First-principles data

A sheet of ScAlCl6 (+0.75% biaxial strain in its plane) was studied in LDA, where its computed E_g^dir equals 3.662 eV.
C₁₂H₁₀Cl₂HgN₂O₄ (P1̄, triclinic) (at a pressure of 0.5 GPa) was studied in PET-MAD-S 1.6+D3(BJ) (machine-learned potential), where its mean atomic volume equals 10.7 Å^3/atom. When C12H10Cl2HgN2O4 (P-1) at ambient pressure is measured, the volume is 11.63 Å³/atom (298 K, diffraction).
Al₄GaInSe₆ (Cm, monoclinic) ([010]–[001] shear strain: +3.38%) was studied in BLYP+D3, where its reciprocal of the direction-averaged inverse hole effective mass equals 1.277 mₑ.
Al₂As₃Bi₃Ga₄ (P3m1, trigonal) was studied in PET-OMAD-S (machine-learned potential), where its compression modulus equals 49 GPa.
CmPd3 (Pm-3m) was studied in GGA-PBEsol, where its mean atomic volume equals 17.1 Å^3/atom.
Pb4Zn2S3Te3 (P3m1) (at 3 GPa) was studied in GGA-PBEsol, where its mean atomic volume equals 30.9 Å^3/atom.
Within r²SCAN, K4NiO4 (C2/m) (spins ferromagnetic) is found to have a mean atomic volume of 17.5 Å^3/atom.
BaCdSeTe (R3m, rhombohedral) (using the BaSrSeTe cell parameters) was studied in HSE, where its computed electronic band gap equals 1.69 eV.
Mo₄TaW₅ (P4/mmm, tetragonal) (under biaxial strain of +3% in the (001) plane, other dimensions fixed) was studied in r²SCAN-L, where its 589 nm reflectivity equals 57.12 %, its RI at 589 nm equals 3.822, its absorption index k at 589 nm equals 3.522, its RI at 193 nm equals 0.909 and its absorption index k at 193 nm equals 2.885.
Au₅Zn (P6̄2m, hexagonal) was studied in OFR2, where its mean atomic volume equals 16.7 Å^3/atom.
O₁₇V₉ (P1̄, triclinic) ((001)-plane biaxial strain: -0.75%) was studied in r²SCAN (remark: doubtful: the cells may differ in a second way, such as a distortion that only some of them made, so their differences needn't come from the stated change), where its mean nearest-neighbor separation equals 1.849 Å, its shortest O–neighbor distance in the first coordination shell equals 1.724 Å and its distance from oxygen to the furthest atom in its first coordination sphere equals 2.147 Å.
C₂CoSc (Amm2, orthorhombic) was studied in GGA-PBEsol, where its computed electronic band gap equals 0.00 eV.
LiPd₈ (I4/mmm, tetragonal) (using the Pd₈Cu cell parameters) was studied in r²SCAN+rVV10, where its DOS near E_F (about ±0.2 eV) equals 1.194 states/eV per atom.
Within GGA-PBEsol, HfPSc (P4/nmm, tetragonal) (remark: without LO-TO splitting) is found to have a highest Γ-point phonon frequency of 320 1/cm.
Within MACE-MPA-0 (machine-learned potential), BaLi₄Se₃ (Cmcm, orthorhombic) is found to have a mean atomic volume of 22.1 Å^3/atom.
Within GGA-PBEsol, RhTeZn (F4̄3m, cubic) ((110)-plane biaxial strain: +2.4%) (remark: doubtful: the differences between the cells may be largely numerical noise or rounding) is found to have a DOS near E_F (about ±0.2 eV) of 0.454 states/eV per atom.
Within MACE-MPA-0 (machine-learned potential), Ag₁₃In₃ (Amm2, orthorhombic) ([100] axis strained uniaxially by -1%) is found to have a mean atomic volume of 18.8 Å^3/atom.
Within GGA-PBEsol, Cu2NiSn (P4/mmm) (-1.5% uniaxial strain along [110]) is found to have a softest optical mode frequency at q = 0 (negative if unstable) of 121.7 1/cm.
Within PET-OMat-S (machine-learned potential), AgLi₂Sr (Cmcm, orthorhombic) is found to have a formation energy of -0.17 eV per atom.
Within r²SCAN, ordered Mg₀.₆Hg₀.₄S₀.₂Te₀.₈ (R3m, rhombohedral) is found to have a second-order elastic constant C13 of 26.74 GPa, a second-order elastic constant C33 of 68.16 GPa, a second-order elastic constant C44 of 11.76 GPa, a ν_H of 0.345, a polycrystalline longitudinal sound velocity of 3.369 km s⁻¹ and a transverse acoustic velocity v_T in polycrystalline form of 1.641 km s⁻¹.
Within r²SCAN, ordered Hg₀.₅Cd₀.₅Se₀.₅Te₀.₅ (P3m1, trigonal) ([11̄00] axis strained uniaxially by +2.4%) is found to have an E(ε) − E(0) of 1.943 meV per atom and an axial stress under uniaxial loading (tensile positive) of 0.903 GPa.
Within r²SCAN, C₂Ga₂Mn₃Nb (P3m1, trigonal) (ferromagnetic order) is found to have a magnetization M of 0.81 μB/atom.
Within SevenNet-l3i5+D3(BJ) (machine-learned potential), Mg₂SiTe₄ (I4̄2m, tetragonal) (remark: without LO-TO splitting) is found to have a highest Γ-point phonon frequency of 385 1/cm.
Within HSE, ILi₆O₅P (F4̄3m, cubic) (under biaxial strain of +3% in the (001) plane, other dimensions fixed) is found to have a computed electronic band gap of 6.53 eV.
Within GW (G0W0@PBE), MgO₃Zn₂ (I4̄m2, tetragonal) is found to have a computed E_g^dir of 2.979 eV. When MgO3Zn2 (alloy, P63mc) is measured, the band gap is 3.99 eV (film, optical transmission).
La2Y3LuO9 (P3m1) (-1.2% uniaxial strain along [0001]) was studied in AM05, where its computed E_g^dir equals 4.037 eV.
Ag₂Al (Cmmm, orthorhombic) ([010] axis strained uniaxially by +1%) was studied in EAM (force field) (remark: doubtful: it relaxed to a cell whose proportions differ from the given one's by over 8%), where its mean atomic volume equals 16.8 Å^3/atom.
Al₈Ti (I4/mmm, tetragonal) was studied in MS2, where its mean atomic volume equals 16.2 Å^3/atom.
Within r²SCAN+SOC, CaGaLaSn (Amm2, orthorhombic) is found to have a formation energy of -0.76 eV per atom.
TaWMo4CuIr (Pmm2) (+3% biaxial strain in the (010) plane, other dimensions held) was studied in r²SCAN, where its computed electronic band gap equals 0.00 eV.
GePd₂ (I4/mmm, tetragonal) was studied in r²SCAN-L, where its DOS near E_F (about ±0.2 eV) equals 0.331 states/eV per atom, its Fermi-surface average of v_F equals 8.397 10⁵ m/s and its total-energy difference E − E_P6̄2m equals 77.33 meV per atom.
ordered In₀.₅Al₀.₅As (P3m1, trigonal) was studied in MACE-MPA-0 (machine-learned potential), where its formation energy equals -0.34 eV per atom.